Computed values

Q: What does PET-MAD-S 1.6 (machine-learned potential) give for TiSiC2 [P3m1]?
A: The elastic stiffness coefficient c44 is 95.51 GPa, the Poisson's ratio (Voigt–Reuss–Hill average) is 0.278, the longitudinal wave velocity of the polycrystalline aggregate is 9.470 km/s, the polycrystalline shear wave velocity is 5.249 km/s and the Debye temperature derived from elastic moduli is 766.6 K.

Q: What does PBEsol give for In2AlN3 [P-3m1] (-1.2% uniaxial strain along [0001])?
A: The unit-cell edge length a is 3.155 Å, the lattice parameter c is 7.705 Å, the D_calc is 7.465 g/cm3, the average nearest-neighbor distance is 2.197 Å, the minimum distance from N to its nearest neighbors is 2.119 Å and the longest N–neighbour distance in the first coordination sphere is 2.303 Å.

Task: estimate the r2SCAN result for PtRu₂ [P3̄m1].
Answer: density of electronic states g(E) within roughly 0.2 eV on either side of the Fermi level 0.995 states/eV per atom, average v_F 5.433 10⁵ m/s, direction-averaged Drude plasma frequency 8.168 eV, free-carrier plasma energy in the ab plane 8.996 eV, free-carrier plasma energy in the c direction 6.189 eV and orientationally averaged ρλ figure of merit 4.719 10⁻¹⁶ Ω m²

Q: What does PBEsol give for PbCdSe₂ [R3̄m]?
A: The elastic stiffness coefficient c33 is 86.50 GPa, the elastic stiffness coefficient c44 is 30.23 GPa, the Poisson's ratio (Voigt–Reuss–Hill average) is 0.325, the longitudinal wave velocity of the polycrystalline aggregate is 3.485 km/s, the polycrystalline shear wave velocity is 1.774 km/s and the Debye temperature derived from elastic moduli is 201.7 K.

Q: What does vdW-DF-cx give for SnCu₂Sb [P6̄m2]?
A: The density of electronic states g(E) within roughly 0.2 eV on either side of the Fermi level is 0.390 states/eV per atom and the average v_F is 8.393 10⁵ m/s.

Q: What does WC give for AgCuSn₂ [P3̄m1]?
A: The enthalpy of formation is 0.0 eV atom⁻¹.

When CoSi2 (fluorite, Fm-3m) at ambient pressure is measured, the resistivity is 15 μΩ cm (298 K, approximate).
Task: estimate the r2SCAN result for fluorite-type CoSi₂ (under 4 GPa).
Answer: resistivity ρ at 300 K 8 micro-ohm cm

Q: What does PBEsol give for MgGeN2 [P3m1] (-1.5% biaxial strain in the (0001) plane)?
A: The bulk modulus is 152 GPa.

Experiment gives HgIn2Te4 (I-4) a volume of 33.81 Å³/atom (diffraction).
Q: What does PET-OMAD-S (machine-learned potential) give for defect chalcopyrite HgIn₂Te₄?
A: The V/N is 34 Å³/atom.

In the lab, GaP (F-43m) shows a volume of 20.24 Å³/atom (diffraction).
Q: What does PET-OMAD-S+D3(BJ) (machine-learned potential) give for 3C-GaP?
A: The V/N is 20 Å³/atom.

When Zr (P63/mmc) is measured, the volume is 23.28 Å³/atom (diffraction).
Task: estimate the PBE result for hexagonal close-packed Zr.
Answer: V/N 23 Å³/atom

Q: What does PBE give for K₂ClF [P4/mmm]?
A: The V/N is 27 Å³/atom.